Computed values

* cubic LiNbRhGa (F$\bar{4}$3m): MS1 volume per atom 14.1 Å³ per atom
* hexagonal Ag$_2$B (P6$_3$/mmc): DFT (LDA) volume per atom 13.3 Å³ per atom
* rhombohedral Sr$_2$PtCu (R3m): DFT (r2SCAN) volume per atom 32.1 Å³ per atom
* TaIr2Cu (I4/mmm): hybrid DFT (HSE06) volume per atom 14.4 Å³ per atom
* TiRuFeGe (F-43m), +1.5% uniaxial strain along [001]: DFT-PBEsol volume per atom 12.8 Å³ per atom
* tetragonal Mg$_2$AgAlSe$_4$ (I$\bar{4}$2m), +0.8% (001) biaxial strain: DFT (LDA) volume per atom 24.4 Å³ per atom
* Ca2La4Ge2ON (I4/mmm): DFT (r2SCAN) volume per atom 23.9 Å³ per atom
* tetragonal Cs$_2$YbCl$_4$ (I4/mmm): SevenNet-0+D3(BJ) (machine-learned potential) volume per atom 35.0 Å³ per atom
* monoclinic Zn$_2$Ge$_2$P$_3$Sb (C2), uniaxially strained by -3.6% along [010]: DFT (r2SCAN) volume per atom 21.5 Å³ per atom
* hexagonal ZnTe (P6$_4$22), -2.4% (11$\bar{2}$0) biaxial strain: WC volume per atom 24.3 Å³ per atom [measured: unstrained ZnTe (F-43m): volume 28.08 Å³/atom (diffraction)]
* InGaS2 (Pmn21): DFT (r2SCAN) volume per atom 22.9 Å³ per atom
* tetragonal BaMgAl (I4/mmm), uniaxially strained by -2% along [110]: hybrid DFT (HSE06) volume per atom 31.9 Å³ per atom